Calculated properties

Calculations on tetragonal Cs2GeI4Cl2 (I4/mmm, no. 139) with HSE06 yield a calculated E_g of 0.60 eV. As measured, LiZnAs (F-43m) has a density of 4.58 g/cm³ (zincblende). Calculations on Nowotny–Juza lithium zinc arsenide with r2SCAN yield a calculated density of 4.75 g/cc, a ΔE vs. competing phases of -123 meV atom⁻¹ and a cohesive energy of the solid of 2.60 eV per atom. Experimentally, CrO2F2 (P21/c) has a volume of 12.49 Å³/atom (153 K, diffraction). With PBEsol, we obtain for orthorhombic chromium difluoride dioxide (CrO2F2) (Fdd2, no. 43) (compare: mixture) a volume calculated with the PBEsol functional of 22.22 Å3/atom and an energy of formation ΔE_f (GGA-PBEsol) of -1.960 eV per atom. With r2SCAN, we obtain for monoclinic K3LiIrO4 (C2/c, no. 15) a calculated density of 4.30 g/cc, a ΔE vs. competing phases of -41 meV atom⁻¹ and a cohesive energy of the solid of 4.03 eV per atom. Calculations on trigonal cesium hexafluorotitanate(IV) (Cs2TiF6) (P-3m1, no. 164) with r2SCAN+rVV10 yield a calculated E_g of 5.57 eV. Calculations on Sr3Mn2O8 (Imm2) with r2SCAN+U yield a net magnetic moment μ of 0.31 μB/atom. Calculations on KCo2O3 (Cc) with r2SCAN+U+rVV10 yield a formation enthalpy of -1.32 eV per atom. With r2SCAN+rVV10, we obtain for tetragonal K2Ni5P5 (I4/m, no. 87) a formation enthalpy of -0.49 eV per atom. With r2SCAN, we obtain for trigonal NaRa2OsO6 (P-3m1, no. 164) a calculated density of 8.40 g/cc, a ΔE vs. competing phases of 34 meV atom⁻¹, a cohesive energy of the solid of 5.04 eV per atom and a density of states at the Fermi level of 0.35 per eV per atom. Calculations on tetragonal PrRu2Si2 (I4/mmm, no. 139) with PBE yield a formation enthalpy of -0.85 eV per atom. With r2SCAN+U, we obtain for orthorhombic MgV3O4 (Pmmm, no. 47) a calculated density of 5.05 g/cc and a ΔE vs. competing phases of 15 meV atom⁻¹. In the lab, BaIBr (Pnma) shows a band gap of 5.58 eV (measured exciton peak). With HSE06, we obtain for trigonal barium bromide iodide (BaIBr) (P3m1, no. 156) a calculated smallest direct band-gap energy E_g,dir of 5.08 eV. Calculations on yttrium monoaluminate perovskite with G0W0 from r2SCAN yield a calculated direct–fundamental quasiparticle gap difference (G₀W₀, electron–hole interaction neglected) of 0.00 eV. Calculations on tetragonal LiVCl2F4 (I4/mmm, no. 139) with r2SCAN+rVV10 yield a net magnetic moment μ of 0.00 μB/atom. With r2SCAN, we obtain for tetragonal TaNF (P4/nmm, no. 129) a net magnetic moment μ of 0.00 μB/atom. With HSE06, we obtain for monoclinic KLiS2O7 (P2, no. 3) a calculated E_g of 6.96 eV. With r2SCAN, we obtain for Ba3Ta3O6(BO3)2 (P-62m) a net magnetic moment μ of 0.00 μB/atom. With PBE, we obtain for cubic CuZr4Se4 (P-43m, no. 215) a net magnetic moment μ of 0.00 μB/atom. Calculations on tetragonal MgPd5Bi (P4/mmm, no. 123) with r2SCAN yield a formation enthalpy of -0.39 eV per atom. With r2SCAN, we obtain for orthorhombic CrRu (Cmcm, no. 63) a calculated density of 9.35 g/cc, a ΔE vs. competing phases of 161 meV atom⁻¹, a cohesive energy of the solid of 4.73 eV per atom and a density of states at the Fermi level of 0.90 per eV per atom. With r2SCAN+U, we obtain for monoclinic NaNi2TeO6 (C2, no. 5) a largest atom-resolved magnetic moment of 1.68 μB, a magnetic polarization J of 0.00 T and a FM stabilisation energy against the most favourable competing order of -2 meV per magnetic atom. Experiment gives Sr2Ge (Pnma) a volume of 33.67 Å³/atom (diffraction). With PBE, we obtain for orthorhombic Sr2Ge (Pnma) a volume of 34.2 Å3/atom. Calculations on tetragonal WMn2B2 (I4/m, no. 87) with r2SCAN yield a largest atom-resolved magnetic moment of 2.59 μB, a magnetic polarization J of 1.07 T, an absolute DOS spin polarization at E_F of 31 % and a FM stabilisation energy against the most favourable competing order of 67.5 meV per magnetic atom. Experiment gives CrF2 (P21/c) a volume of 12.96 Å³/atom (diffraction). Calculations on triclinic chromous fluoride (CrF2) (P-1, no. 2) with r2SCAN+U yield a volume of 13.6 Å3/atom.